{"formula": "BaMoSe4", "sg": "I41/a", "xc": "GW (G0W0 from HSE06)", "calculated VBM–CBM gap [eV]": 1.78}
{"formula": "SrPbCl₄", "sg": "P4/mmm, No. 123", "case": "on the lattice of BaPbCl4", "xc": "DFT (LDA)", "calculated VBM–CBM gap [eV]": 3.02}
{"formula": "AgZnPO4", "sg": "I-4", "case": "+0.8% biaxial strain in the (001) plane", "xc": "revM06", "calculated VBM–CBM gap [eV]": 5.79}
{"formula": "Al3AsSb2", "sg": "I-4m2", "case": "-1.2% biaxial strain in the (001) plane", "xc": "DD-RSH-CAM", "calculated VBM–CBM gap [eV]": 1.54}
{"formula": "Lu2Al2GaN5", "sg": "R-3m", "case": "-3.6% uniaxial strain along [1-100]", "xc": "r²SCAN+D3(BJ)-ATM", "calculated VBM–CBM gap [eV]": 1.34}
{"formula": "CaLa₂InN", "sg": "P4/mmm, No. 123", "case": "on the lattice of SrLa2InN", "xc": "DFT-HSE06", "calculated VBM–CBM gap [eV]": 0.00}
{"formula": "LiCdPO₄", "sg": "I4̄, No. 82", "xc": "DFT-r2SCAN", "calculated VBM–CBM gap [eV]": 3.85}
{"formula": "SrCaIr4Ge4", "sg": "Cmmm", "case": "+0.5% biaxial strain in the (001) plane", "xc": "SCAN", "calculated VBM–CBM gap [eV]": 0.00}
{"formula": "Cs₃WO₃F₃", "sg": "R3, No. 146", "xc": "DFT-HSE06", "calculated VBM–CBM gap [eV]": 6.19}
{"formula": "PbS₂", "sg": "I4/mcm, No. 140", "case": "+2.4% uniaxial strain along [100]", "xc": "DFT-PBEsol", "calculated VBM–CBM gap [eV]": 0.00}
{"formula": "NdOs₂Al₂B", "sg": "P4/mmm, No. 123", "xc": "DFT-HSE06", "calculated VBM–CBM gap [eV]": 0.00}
{"formula": "ordered AuAlSe₀.₅S₁.₅", "sg": "P1, No. 1", "xc": "DFT-PBEsol", "calculated VBM–CBM gap [eV]": 0.45}
{"formula": "ordered AlAs₀.₈₇₅Sb₀.₁₂₅", "sg": "P4̄m2, No. 115", "xc": "TASK", "calculated VBM–CBM gap [eV]": 2.04}
{"formula": "Hg₃Sb₂Br₂", "sg": "P1̄, No. 2", "xc": "HSE06+D3(BJ)", "calculated VBM–CBM gap [eV]": 0.29}
{"formula": "GaTaO₄", "sg": "F4̄3m, No. 216", "xc": "TM", "calculated VBM–CBM gap [eV]": 4.80, "measured": "GaTaO4 (P2/c): band gap = 4.61 eV (powder, diffuse reflectance)"}
{"formula": "ordered Cs₂MgSn₀.₅Si₀.₅", "sg": "Amm2, No. 38", "xc": "DFT-HSE06", "calculated VBM–CBM gap [eV]": 0.65}